{"formula": "SnVS2Se2", "sg": "P-3m1", "xc": "hybrid DFT (HSE06)", "largest spin moment on one atom [μB]": 1.395}
{"formula": "EuAgSeF", "sg": "P4/nmm, #129", "xc": "PBEsol+SOC", "largest spin moment on one atom [μB]": 6.549, "largest orbital moment on one atom, in size [μB]": 0.259}
{"formula": "Ba3Cr2O8", "sg": "R-3m", "case": "+2.25% biaxial strain in the (10-10) plane, other dimensions held", "xc": "DFT (r2SCAN)", "remark": "doubtful: the cells may differ in a second way, such as a distortion that only some of them made, so their differences needn't come from the stated change", "largest spin moment on one atom [μB]": 0.755, "energy relative to the unstrained cell [meV/atom]": 2.680}
{"formula": "wolframite-type NiMoO4", "sg": "P2/c", "case": "-2% biaxial strain in the (001) plane", "experiment": "unstrained NiMoO4 (C2/m): ordered moment 1.45 μB (for Ni, 1.5 K, neutron powder diffraction)", "xc": "hybrid DFT (HSE06)", "largest spin moment on one atom [μB]": 1.718, "energy relative to the unstrained cell [meV/atom]": 8.169, "mean in-plane stress, positive in tension [GPa]": -6.038}
{"formula": "Cs₂NaMnH₆", "sg": "P3̄m1, #164", "case": "(0001) biaxial strain, ε = -3%", "xc": "mBJ", "largest spin moment on one atom [μB]": 1.842}
{"formula": "V₂GaCl₆", "sg": "C2/m, #12", "xc": "N12", "largest spin moment on one atom [μB]": 2.368}
{"formula": "FePd4", "sg": "I4/m", "case": "spins up-up-down", "xc": "DFT (LDA)", "largest spin moment on one atom [μB]": 3.225, "energy relative to the parallel start [meV per Fe atom]": 51.39}
{"formula": "Ca₂NiN₂", "sg": "I4/mmm, #139", "xc": "HSEsol", "largest spin moment on one atom [μB]": 1.234}
{"formula": "hexagonal Gd2O3", "sg": "P-3m1", "case": "+5.4% shear strain between [11-20] and [1-100]", "xc": "hybrid DFT (HSE06)", "largest spin moment on one atom [μB]": 6.844}
{"formula": "Sr₃IrO₆", "sg": "Fm3̄m, #225", "case": "in the Ba₃IrO₆ lattice", "xc": "TPSS", "largest spin moment on one atom [μB]": 1.592}
{"formula": "C₁₂H₁₄MnN₄O₁₄", "sg": "P1̄, #2", "case": "at p = 1 GPa", "xc": "PBE0-1/3", "largest spin moment on one atom [μB]": 4.509}
{"formula": "EuCuSF", "sg": "P4/nmm, #129", "case": "-1% uniaxial deformation along [001]", "xc": "TASK", "largest spin moment on one atom [μB]": 6.602}
{"formula": "USiS", "sg": "P4/nmm, #129", "case": "(001) biaxial strain, ε = +0.8%", "xc": "HISS", "largest spin moment on one atom [μB]": 1.844}
{"formula": "CrPt₃", "sg": "P6₃/mmc, #194", "case": "90° spiral spin structure", "experiment": "CrPt3 (Pm-3m): ordered moment 2.88 μB (for Cr, polarized neutron diffraction)", "xc": "AM05", "largest spin moment on one atom [μB]": 2.411}
{"formula": "Mn₂GeBr₆", "sg": "P3̄1m, #162", "xc": "vdW-DF-C09", "largest spin moment on one atom [μB]": 4.610}
{"formula": "Y2Mn3CoPb4", "sg": "P-4m2", "xc": "DFT (r2SCAN)", "remark": "not the ground state", "largest spin moment on one atom [μB]": 4.055}